Simulation summary

With DFT-HSE06, we obtain for Nb$_4$B$_2$SnTe [#187] (ε_[11$\bar{2}$0] = +2.4%, uniaxial) a volume per atom of 16.5 Å3/atom.

With PET-OMat-S (machine-learned potential), we obtain for TiTaNbC$_3$ [#99] a volume per atom of 11.0 Å3/atom.

With LAK, we obtain for Ti3Mo2 [R-3m] a volume per atom of 17.0 Å3/atom.

Measurements on unstrained Al2O3 (C2/m) find a volume of 9.37 Å³/atom (diffraction). With DFT-r2SCAN, we obtain for theta-Al$_2$O$_3$ [#12] (under biaxial strain of +2% in the (001) plane) a volume per atom of 9.7 Å3/atom.

Calculations on Ir$_2$CuZn$_3$ [#65] with DFT (LDA) yield a volume per atom of 12.7 Å3/atom.

Calculations on Au$_4$Zn$_2$Al [#139] with DFT-PBEsol yield a volume per atom of 16.7 Å3/atom.

With DFT-HSE06, we obtain for Fr$_4$CuBr$_3$ [#65] a volume per atom of 53.5 Å3/atom.

With DFT (LDA), we obtain for TiZrTaSe6 [P3m1] (-0.75% biaxial strain in the (0001) plane) a volume per atom of 20.9 Å3/atom.

Calculations on Cu2HgSiSe4 [I-42m] with rev-vdW-DF2 yield a volume per atom of 23.3 Å3/atom.

Calculations on Ca2VO3 [Immm] with r2SCAN+D3(BJ) yield a volume per atom of 12.1 Å3/atom.

With DFT (LDA), we obtain for RuRh$_3$ [#47] a volume per atom of 13.3 Å3/atom.

With MACE-MPA-0 (machine-learned potential), we obtain for CdZn$_2$In$_2$O$_6$ [#160] a volume per atom of 14.0 Å3/atom.

Calculations on ordered W$_{0.4}$Mo$_{0.6}$ [#139] with DFT-HSE06 yield a volume per atom of 15.6 Å3/atom.

In the lab, CaWO4 (I41/a) at ambient pressure shows a volume of 13.02 Å³/atom (298 K, diffraction). Calculations on scheelite CaWO$_4$ (at 6 gigapascals) with DFT-r2SCAN yield a volume per atom of 12.2 Å3/atom.

With MACE-MPA-0 (machine-learned potential), we obtain for Ca5Bi2O2 [P4/mmm] a volume per atom of 25.1 Å3/atom.

With PBEsol+D3(BJ), we obtain for BiSeCl [#186] a volume per atom of 27.2 Å3/atom.

With DFT-PBEsol, we obtain for PtZrF$_6$ [#148] (remark: doubtful) a volume per atom of 17.0 Å3/atom.

With DFT (LDA), we obtain for NiCu$_4$ [#87] a volume per atom of 10.8 Å3/atom.

With PET-MAD-S 1.6 (machine-learned potential), we obtain for Zr4B2SnGe [P-6m2] a volume per atom of 18.6 Å3/atom.

With DFT (LDA), we obtain for ε-InSe (ε_[0001] = +0.8%, uniaxial) a volume per atom of 27.7 Å3/atom.

Calculations on ordered In$_{0.75}$Al$_{0.25}$As [#156] (under biaxial strain of +0.75% in the (0001) plane) with DFT-r2SCAN yield a volume per atom of 27.3 Å3/atom.

With PET-OMAD-S+D3(BJ) (machine-learned potential), we obtain for InGaTe2 [Cm] (remark: doubtful: it relaxed to a cell whose proportions differ from the given one's by over 8%) a volume per atom of 26.0 Å3/atom.

With DFT-PBEsol, we obtain for TaPt2Cu [Pmmm] a volume per atom of 14.6 Å3/atom.

Experiment gives unstrained PbCl2 (Pnma) a volume of 25.91 Å³/atom (diffraction). Calculations on PbCl$_2$ [#11] (under biaxial strain of +1% in the (100) plane) with LAK yield a volume per atom of 31.0 Å3/atom.

Calculations on Y$_3$Sc$_2$InN$_6$ [#12] with DFT-PBEsol yield a volume per atom of 13.0 Å3/atom.

Calculations on NaSe [#189] with DFT-PBEsol yield a volume per atom of 24.9 Å3/atom.

With PET-OMAD-S+D3(BJ) (machine-learned potential), we obtain for berndtite (SnS$_2$) [#164] a volume per atom of 21.0 Å3/atom.

Calculations on CoNi$_5$ [#10] with DFT-HSE06 yield a volume per atom of 11.2 Å3/atom.

With PET-OMat-S (machine-learned potential), we obtain for Ga2B4As3Sb3 [P3m1] (+2% biaxial strain in the (0001) plane) a volume per atom of 20.0 Å3/atom.

Calculations on Hf$_2$ZrS$_3$Se$_3$ [#156] with HSE06+D3 yield a volume per atom of 24.3 Å3/atom.

Calculations on Ga$_2$Al$_2$PN$_3$ [#25] with r2SCAN+D3(BJ)-ATM yield a volume per atom of 12.7 Å3/atom.

With DFT (LDA), we obtain for CaHfO$_3$ [#161] a volume per atom of 12.5 Å3/atom.